* Cu8Ti in I4/mmm: r²SCAN electronic density of states near the Fermi level (within about 0.4 eV) 0.617 states/eV per atom
* SrH2O2 in Pnma, strontium-site potassium, substitution level 1/8: optB88-vdW (remark: doubtful: it includes the strain energy of another functional's geometry) substitutional energy 5.14 eV
* Ag5Sr in F-43m, neutral oxygen at an interstitial site, silver-rich, 24 atoms/cell: r²SCAN defect formation enthalpy ΔHf -2.01 eV
* Mg6MnFeO8 in P4/mmm, S substituting for O (next to 6 Mg), 1 in 16: HISS M_tot per cell 2 μ_B, largest atomic spin magnetic moment 4.430 μ_B
* Co3B in Pnma: r²SCAN volume 9.2 Å³/atom; vs measured: volume = 9.54 Å³/atom (diffraction)
* CuGe(11-20) surface in P6_3/mmc, film thickness 11.3 Å: r²SCAN electronic density of states near the Fermi level (within about 0.2 eV) 0.369 states/eV per atom
* ZnCu11Y in P-1, neutral boron at an interstitial site, 26 atoms per supercell: LDA electronic density of states near the Fermi level (within about 0.4 eV) 0.403 states/eV per atom
* IrCuLaGe2 in I-4m2: rev-vdW-DF2 calculated electronic band gap 0.00 eV
* Zn2CdMg2Se5(100) surface in I-4m2, film thickness 8.2 Å: HSE06 average nearest-neighbor distance ⟨dNN⟩ 2.477 Å, distance between the top and bottom atomic planes of the slab 6.613 Å, min. internuclear distance 2.418 Å
* Ga5Al3As2Sb6 in Pm, neutral Al vacancy (next to 2 As and 2 Sb), 32-atom cell: r²SCAN (remark: doubtful: the k-mesh, or the interpolation on it, may be too coarse) average displacement of first-nearest-neighbor atoms away from the defect site -0.153 Å, largest host-atom relaxation distance 0.215 Å
* beta-AuTi3 in Pm-3n, gold-site arsenic, substitution level 1/8: r²SCAN substitutional energy -0.80 eV
* In4La3Mg2(001) surface in C2/m, film thickness 17.2 Å: r²SCAN workfunction 3.28 eV